r²SCAN gives RbCo2F7 [No. 141] a formation energy of -2.37 eV per atom. r²SCAN+rVV10 gives CsTl3Cl4 [No. 229] a mean atomic volume of 29.0 Å^3/atom. r²SCAN predicts that MgNi2 [No. 194] has a mean atomic volume of 12.8 Å^3/atom. r²SCAN+rVV10 predicts that Bi2B2O3Te3 [No. 155] has a magnetic moment per atom of 0.00 μB/atom. r²SCAN+U gives Rb3Co2O5 [No. 11] (remark: the magnetic order is undecided) a magnetic moment per atom of 0.10 μB/atom. GGA-PBE predicts that RbMnZrF7 [No. 63] has a mean atomic volume of 15.8 Å^3/atom. Experiment gives RbMnZrF7 (P21/m) a volume of 15.07 Å³/atom (293 K, diffraction). r²SCAN predicts that K4LiAlO4 [I222] has a D_calc of 2.69 g/cm^3 and a cohesive energy of 3.99 eV per atom. r²SCAN+rVV10 gives TlAl2AsO6 [No. 63] a formation energy of -2.27 eV per atom. PBEsol against the same mixture gives NaLa3CdO6 [R-3c] (compare: mixture) a ΔE vs. competing-phase mixture (PBEsol) of 42 meV per atom. r²SCAN gives Na2CoGeO4 [No. 7] a mean atomic volume of 13.3 Å^3/atom. Experimentally, it has a volume of 13.38 Å³/atom (diffraction). GGA-PBE predicts that LuCuSe2 [No. 14] (compare: mixture) has a PBE band gap of 0.90 eV. GGA-PBE predicts that CrTiOCl7 [Imm2] has a mean atomic volume of 41.2 Å^3/atom. r²SCAN+rVV10 gives EuBiO2Br2 [No. 99] a D_calc of 7.49 g/cm^3, an E_hull (compound itself excluded from the hull) of 2 meV per atom, a cohesive energy of 4.29 eV per atom and a total density of states (TDOS) at E_F of 0.42 per eV per atom. r²SCAN+rVV10 gives Tl2Cd3Se4 [No. 15] a D_calc of 7.18 g/cm^3, an E_hull (compound itself excluded from the hull) of 12 meV per atom and a cohesive energy of 2.78 eV per atom. r²SCAN gives K2CuMnFeS4 [No. 93] a maximum altermagnetic spin splitting of 0.20 eV, a mean altermagnetic spin-splitting energy ⟨ΔE⟩ of 0.042 eV and an E(lowest non-altermagnetic order) − E(lowest altermagnetic order) of 3.0 meV per magnetic atom. r²SCAN gives W7In [No. 123] (spin-paired calculation) a formation energy of 0.28 eV per atom. r²SCAN predicts that Cs2Tc(PO4)2 [P-3] has a maximum local magnetic moment of 1.74 μ_B, a saturation magnetic polarisation J_s of 0.00 T and an energy of the lowest non-ferromagnetic order relative to the ferromagnetic state of -13 meV per magnetic atom. GGA-PBE predicts that Li4SrBi2 [No. 166] has a magnetic moment per atom of 0.00 μB/atom. r²SCAN+rVV10 predicts that NaSrGdCl6 [No. 143] (remark: the magnetic order is undecided) has a maximum local magnetic moment of 6.99 μ_B, a saturation magnetic polarisation J_s of 0.39 T and an energy of the lowest non-ferromagnetic order relative to the ferromagnetic state of 0.0 meV per magnetic atom. r²SCAN+rVV10 gives WTeCl7 [C2/m] a magnetic moment per atom of 0.00 μB/atom. r²SCAN predicts that Nb3Ni20B6 [No. 225] has a D_calc of 8.70 g/cm^3, an E_hull (compound itself excluded from the hull) of -12 meV per atom, a cohesive energy of 5.51 eV per atom and a total density of states (TDOS) at E_F of 0.67 per eV per atom. r²SCAN+rVV10 predicts that Zr5S9F2 [No. 12] has a magnetic moment per atom of 0.00 μB/atom. r²SCAN+U gives NiRhF6 [R-3] a D_calc of 4.81 g/cm^3 and an E_hull (compound itself excluded from the hull) of -41 meV per atom. r²SCAN predicts that La2Y4Os9Al3 [No. 166] has a magnetic moment per atom of 0.24 μB/atom. GGA-PBE gives cubic ZnZrF6 a formation energy of -3.21 eV per atom. DD-RSH-CAM with spin-orbit coupling predicts that kesterite Ag2ZnGeSe4 has a theoretical E_g^dir − E_g (DD-RSH-CAM) of 0.00 eV. r²SCAN gives Th2PaO6 [Immm] a formation energy of -4.06 eV per atom. r²SCAN+U gives Na2Mn3F12 [No. 3] a formation energy of -2.77 eV per atom. r²SCAN+U gives NaV2O4 [No. 12] (remark: the magnetic order is undecided) a maximum local magnetic moment of 1.42 μ_B, a saturation magnetic polarisation J_s of 0.42 T and an energy of the lowest non-ferromagnetic order relative to the ferromagnetic state of 0.0 meV per magnetic atom. GGA-PBE predicts that Zr4Al3 [No. 191] has a magnetic moment per atom of 0.00 μB/atom. r²SCAN+D4 gives Y2Cu2SeS3 [No. 2] a D_calc of 5.27 g/cm^3 and an E_hull (compound itself excluded from the hull) of 5 meV per atom. GGA-PBE gives Pd2Sn [No. 189] a D_calc of 10.49 g/cm^3, an E_hull (compound itself excluded from the hull) of 3 meV per atom, a cohesive energy of 4.06 eV per atom and a total density of states (TDOS) at E_F of 0.26 per eV per atom. Measurements on Pd2Sn (paolovite, Pnma) find a density of 11.08 g/cm³ (calculated from cell, X-ray).